Simulation summary

Experimentally, Al (Fm-3m) at ambient pressure has a volume of 16.41 Å³/atom (diffraction).
Q: What does DFT-LDA give for α-Al (at 9 gigapascals)?
A: The average volume per atom is 14 A^3/atom.

Q: What does DFT-LDA give for Ge2Sc2O5 [P-3m1]?
A: The computed smallest direct gap is 1.038 eV.

Task: estimate the r2SCAN meta-GGA result for intermetallic La2Rh2Cd [P4/mbm, tetragonal].
Answer: average volume per atom 23 A^3/atom

When TiO2 (P42/mnm) is measured, the volume is 10.39 Å³/atom (300 K, diffraction).
Task: estimate the DFT (PBE) result for fluorite TiO2 [Fm-3m, cubic].
Answer: average volume per atom 9 A^3/atom

When Rb2Pd3Se4 (Fddd) is measured, a = 11.075, b = 27.094, c = 6.355 Å (orthorhombic Fddd, layered kagome, powder XRD, on the paper's own axes).
Q: What does DFT (PBEsol) give for rubidium palladium selenide (Rb2Pd3Se4) [Fddd, orthorhombic]?
A: The lattice parameter a is 6.344 angstrom, the b lattice parameter is 11.07 angstrom, the c is 27.02 angstrom, the density ρ is 5.643 g/cm^3 and the average nearest-neighbour interatomic distance is 2.708 angstrom.

Task: estimate the DFT (PBEsol) result for Zn3In2O6 [R3m].
Answer: average volume per atom 13 A^3/atom

Q: What does CHGNet 0.3.0 (machine-learned potential) give for indium niobium oxide (InNbO4) [Cmmm, orthorhombic] (biaxially strained by +2% in the (001) plane, cell otherwise fixed)?
A: The energy relative to the unstrained structure is 9.573 meV per atom and the mean in-plane stress σ∥ (positive = tensile) is 5.448 GPa.

Task: estimate the Stillinger-Weber (force field) result for ordered HgS0.8Se0.2 [I-4m2, tetragonal] (remark: without LO-TO splitting).
Answer: highest-frequency Γ mode without LO–TO splitting 347 cm-1